| Formula | Symmetry | Theory | Result | measured |
|---|---|---|---|---|
| Ga$_{2}$Pd$_{9}$Mn | P4/mmm, tetragonal | DFT (r2SCAN) | max. atomic-sphere spin moment m$_{s}$ 4.10 Bohr magnetons | - |
| GaPt$_{6}$V | P4/mmm, tetragonal | DFT (r2SCAN) | max. atomic-sphere spin moment m$_{s}$ 1.37 Bohr magnetons | - |
| PtCoCl$_{6}$ | C2/c, monoclinic | r²SCAN+U+rVV10 | max. atomic-sphere spin moment m$_{s}$ 2.67 Bohr magnetons | - |
| ThPu2O6 | P-3m1 | r²SCAN+U | max. atomic-sphere spin moment m$_{s}$ 3.67 Bohr magnetons | - |
| LiRbSbCl$_{6}$ | P312, trigonal | r²SCAN+rVV10 | max. atomic-sphere spin moment m$_{s}$ 0.19 Bohr magnetons | - |
| AlZnPt$_{2}$Co$_{2}$Ti$_{2}$ | P-4m2, tetragonal | DFT (r2SCAN) | max. atomic-sphere spin moment m$_{s}$ 1.66 Bohr magnetons; average spin splitting in the highest 1 eV of occupied states 0.060 eV; avg. spin splitting (CBM to CBM + 1 eV) 0.043 eV; altermagnetic stabilisation energy, min E$_{other}$ − min E$_{AM}$ -1.7 meV per magnetic atom | - |
| alpha-quartz-type FePO4 | P3121 | r²SCAN+U | max. atomic-sphere spin moment m$_{s}$ 3.86 Bohr magnetons | FePO4 (Pnma): ordered moment = 4.15 μB (for Fe, at 2 K, by neutron diffraction, on a powder) |
| Ba3Fe2WO9 | P-3m1 | r²SCAN+U | max. atomic-sphere spin moment m$_{s}$ 3.87 Bohr magnetons | - |
| MnCaSrSe$_{3}$ | Cmcm, orthorhombic | r²SCAN+rVV10 | max. atomic-sphere spin moment m$_{s}$ 4.12 Bohr magnetons | - |
| KUO3 | Pm-3m | r²SCAN+U | max. atomic-sphere spin moment m$_{s}$ 0.93 Bohr magnetons | ordered moment = 0.2 μB (for U, roughly, at a low temperature, by neutron diffraction, on a powder) |
| La4Mg3Fe2 | P2/m | DFT (r2SCAN) | max. atomic-sphere spin moment m$_{s}$ 2.36 Bohr magnetons | - |
| CrCu$_{2}$SiS$_{4}$ | I-42m, tetragonal | DFT (r2SCAN) | max. atomic-sphere spin moment m$_{s}$ 3.37 Bohr magnetons | - |